First-principles data

SevenNet-0 (machine-learned potential) run on tetragonal Ba2 Ge1 Hf1 O6 in P4/mmm, No. 123 finished: lowest Γ-point phonon frequency excluding acoustic modes (imaginary reported as negative) = -216.0 cm^-1
HSE03 run on triclinic B1 C2 Sc2 W2 in P1, No. 1, (001) plane strained biaxially by -1.6% finished: average DOS within approximately ±0.4 eV of the Fermi level = 0.344 states/eV per atom
r2SCAN+rVV10 run on orthorhombic H1 S1 Sc1 Se1 in Cmc2_1, No. 36, (010)-plane biaxial strain: +3%, cell clamped out of plane finished: electron band mass = 1.25 m_0
PET-MAD-S 1.6 (machine-learned potential) run on rhombohedral francium potassium silver antimonide (FrK2Ag3Sb2) in R-3m, No. 166 (remark: without LO-TO splitting) finished: highest-frequency Γ mode without LO–TO splitting = 197 cm^-1
PET-OMat-S (machine-learned potential) run on orthorhombic scandium silver titanium selenide (ScAgTiSe4) in Imma, No. 74 finished: bulk modulus K = 59 GPa
DFT (r2SCAN) run on monoclinic C1 Se2 Ti6 in C2/m, No. 12, (001) plane strained biaxially by -2.4% finished: average DOS within approximately ±0.2 eV of the Fermi level = 0.606 states/eV per atom, strain energy per atom = 13.04 meV per atom, mean in-plane stress (negative in compression) = -6.084 GPa
DFT (r2SCAN) run on CsCl-type uranium monobismuthide finished: average volume per atom = 28.6 Å³/atom; vs expt.: UBi (Fm-3m): volume = 32.22 Å³/atom (diffraction)
GW (G0W0@HSE06) run on monoclinic Cu2 In2 S1 Te3 in C2, No. 5, uniaxial strain ∥ [001]: +2.4%, transverse dimensions constant finished: theoretical lowest direct band-gap energy E_dir = 0.899 eV
DFT (r2SCAN) run on monoclinic platinum palladium germanide (PtPd3Ge4) in Pm, No. 6, shear strain of +2.25% between the [100] and [010] directions finished: average DOS within approximately ±0.2 eV of the Fermi level = 0.252 states/eV per atom, strain energy per atom = 1.894 meV per atom, tangential stress = 1.663 GPa
hybrid DFT (HSE06) run on orthorhombic Cr1 O3 Si1 in Pmma, No. 51, FM configuration finished: theoretical energy gap = 3.04 eV
r2SCAN+rVV10 run on tetragonal Mg3WPd12 intermetallic in P4/mmm, No. 123 finished: average DOS within approximately ±0.4 eV of the Fermi level = 0.688 states/eV per atom
SCAN run on rhombohedral hafnium titanium nickel silicide (HfTiNi2Si2) in R3m, No. 160 finished: hole effective mass (harmonic mean over directions) = 0.857 m_0
SCAN+rVV10 run on rhombohedral lanthanum indium telluride (La2InTe) in R-3m, No. 166 finished: average DOS within approximately ±0.2 eV of the Fermi level = 0.524 states/eV per atom, average band velocity magnitude at E_F = 4.406 10⁵ m/s, energy relative to the Cmcm phase = 89.74 meV per atom
DFT (r2SCAN) run on In4P3As in R3m finished: crystal density = 4.927 g/cm^3, avg. NN distance r_NN = 2.567 angstrom, a = 4.212 angstrom, c = 41.28 angstrom, mean In-site bond distance (CN = 4) = 2.580 angstrom
DFT (r2SCAN) run on tetragonal Ba1 H1 La1 S2 in P4/nmm, No. 129, same cell size and shape as BaLaS2F finished: avg. NN distance r_NN = 2.701 angstrom, mean H-site bond distance (CN = 4) = 2.645 angstrom
SevenNet-0 (machine-learned potential) run on orthorhombic nickel niobate (NiNb2O6) in Cmmm, No. 65 (remark: not the ground state) finished: average volume per atom = 11.9 Å³/atom; vs expt.: NiNb2O6 (Pbcn): volume = 11.16 Å³/atom (diffraction)